Al$_{2}$Pd, (110)-oriented film, ≈15-Å-thick layer; optB86b-vdW; calculated band gap 0.00 eV
monoclinic ZnNi$_{4}$Ti$_{3}$ [No. 12]; r2SCAN; calculated band gap 0.00 eV
α-CaF$_{2}$(311) slab, d$_{slab}$ = 21.2 Å; r2SCAN; calculated band gap 6.60 eV; vs experiment: bulk CaF2 (Fm-3m): band gap = 12.0 eV
monoclinic Cd$_{3}$Zn$_{3}$Ru [No. 12]; WC; calculated band gap 0.00 eV
tetragonal NbSrO$_{3}$(100) slab, d$_{slab}$ = 5.7 Å; HSE06; calculated band gap 0.00 eV
La4YIn5 [P4/mmm], (110) surface, 10.8 Å film; EV93; calculated band gap 0.00 eV
trigonal Ga$_{6}$P$_{5}$As(10$\bar{1}$0) slab [No. 157], d$_{slab}$ = 5.8 Å; HISS; calculated band gap 1.96 eV
rhombohedral ordered PbS$_{0.5}$Te$_{0.5}$ [No. 160]; HSE06; calculated band gap 1.46 eV
tetragonal HgAg$_{2}$SiSe$_{4}$(100) slab [No. 121], d$_{slab}$ = 14.6 Å; WC; calculated band gap 0.44 eV
Mg3S2Se [Immm], (100) surface, 3.7 Å film; MS-PBEl; calculated band gap 2.67 eV
orthorhombic CoZr$_{4}$(010) slab [No. 72], d$_{slab}$ = 12.6 Å; HSE12s; calculated band gap 0.00 eV
monoclinic Al$_{3}$In$_{2}$P$_{4}$Sb(010) slab [No. 8], d$_{slab}$ = 4.1 Å; HSE06; calculated band gap 2.61 eV
tetragonal CuO(100) slab [No. 87], d$_{slab}$ = 3.4 Å; HSE06; calculated band gap 0.00 eV
cubic GaCoFeCr [No. 216]; HISS; calculated band gap 0.00 eV
cubic PbRa$_{2}$TeO$_{6}$ [No. 225]; r2SCAN; calculated band gap 2.26 eV
Zr5TiN6 [P-6]; PBEsol; calculated band gap 0.00 eV